Calculated properties

We ran r²SCAN+rVV10 on Ti2P (#62) and found that its density of states within about 0.4 eV of the Fermi level is 0.744 states/eV per atom.
When Ge6Se5 (#12) is calculated with PBEsol, the density of states within about 0.4 eV of the Fermi level is 0.348 states/eV per atom.
We ran SG4 on Pd2AsTe3 (#164) and found that its density of states within about 0.4 eV of the Fermi level is 0.409 states/eV per atom.
When Sn4SbAs2 (#1) is calculated with v2-sregTM, the density of states within about 0.4 eV of the Fermi level is 0.352 states/eV per atom.
We ran PBEsol on CuNbSe3 (#12) and found that its density of states within about 0.4 eV of the Fermi level is 0.339 states/eV per atom.
When Ru6Al4SiGe (#12) is calculated with TM, the density of states within about 0.4 eV of the Fermi level is 0.567 states/eV per atom.
We ran r²SCAN on Mg4CdHgCu2Se8 (#6) and found that its density of states within about 0.4 eV of the Fermi level is 0.447 states/eV per atom.
We ran HSE06 on CoNi4Ru2Al4 (#156) (sheared by +0.75% between the [11-20] and [1-100] axes) and found that its density of states within about 0.4 eV of the Fermi level is 0.278 states/eV per atom, its spin polarisation near the Fermi level is -3.71 % and its largest spin moment on one atom is 1.598 μB.
We ran PBEsol on Hf3TaSe8 (R-3m) and found that its density of states within about 0.4 eV of the Fermi level is 0.296 states/eV per atom.
We ran MS-B86bl on WAlO4 (#71) (pressurized to 10 GPa) (remark: doubtful: the cells may differ in a second way, such as a distortion that only some of them made, so their differences needn't come from the stated change) and found that its density of states within about 0.4 eV of the Fermi level is 0.490 states/eV per atom.
We ran PBEsol on CrN (I4/mmm) (-2% uniaxial strain along [100]) and found that its density of states within about 0.4 eV of the Fermi level is 0.764 states/eV per atom, its largest spin moment on one atom is 2.093 μB, its energy relative to the unstrained cell is 3.737 meV/atom and its uniaxial stress, positive in tension is -6.469 GPa. Experiment gives unstrained CrN (NaCl type) an ordered moment of 2.4 μB (for Cr, low temperature, neutron diffraction).
We ran r²SCAN on Pt3In2 (#194) (-3% strain along [1-100], no Poisson relaxation) (remark: doubtful) and found that its density of states within about 0.4 eV of the Fermi level is 0.204 states/eV per atom.
We ran r²SCAN on GaAs (#63) and found that its density of states within about 0.4 eV of the Fermi level is 0.327 states/eV per atom.
When Sr2HfBiO6 (#14) is calculated with PBEsol, the density of states within about 0.4 eV of the Fermi level is 0.215 states/eV per atom.
When RuPt (Pmma) is calculated with PBEsol, the density of states within about 0.4 eV of the Fermi level is 1.463 states/eV per atom.
We ran r²SCAN on LuCu6S8 (Fm-3m) and found that its density of states within about 0.4 eV of the Fermi level is 0.351 states/eV per atom, its shear modulus (Hill average) is 16.95 GPa, its Young's modulus (Hill average) is 47.11 GPa, its elastic constant C11 is 98.71 GPa, its elastic constant C12 is 57.19 GPa and its elastic constant C44 is 14.80 GPa.
When ZrTiSi2 (#25) (pressurized to 9 GPa) is calculated with PBEsol, the density of states within about 0.4 eV of the Fermi level is 0.521 states/eV per atom.
When MgV2O4 (#63) (FM) is calculated with PBEsol, the density of states within about 0.4 eV of the Fermi level is 0.607 states/eV per atom, the spin polarisation near the Fermi level is 73.90 % and the largest spin moment on one atom is 1.252 μB. As measured, MgV2O4 (tetragonally distorted spinel, I-4m2) has an ordered moment of 0.47 μB (for V, neutron diffraction).
We ran r²SCAN-L on SnMo3SSe7 (Pm) (on the lattice of VMo3SSe7) and found that its density of states within about 0.4 eV of the Fermi level is 0.211 states/eV per atom.
We ran PBEsol on WCrNi6 (Pmm2) (-2% uniaxial strain along [010]) and found that its density of states within about 0.4 eV of the Fermi level is 0.903 states/eV per atom, its largest spin moment on one atom is 1.152 μB, its energy relative to the unstrained cell is 4.975 meV/atom and its uniaxial stress, positive in tension is -7.513 GPa.
We ran TM on FeNi2B (#62) ((001)-plane biaxial strain: +1%) and found that its density of states within about 0.4 eV of the Fermi level is 0.703 states/eV per atom, its spin polarisation near the Fermi level is -45.85 % and its largest spin moment on one atom is 2.449 μB.
When NbWB2 (#1) (P1 configuration, 60% heteroatomic pairs) is calculated with MS0, the density of states within about 0.4 eV of the Fermi level is 0.338 states/eV per atom.
When Ru3Pt2PdNi6 (#25) is calculated with HSE06, the density of states within about 0.4 eV of the Fermi level is 0.979 states/eV per atom.
When Zr2Pt2Te3Se5 (#6) (ε_[010] = +0.8%, uniaxial) is calculated with LDA, the density of states within about 0.4 eV of the Fermi level is 0.228 states/eV per atom.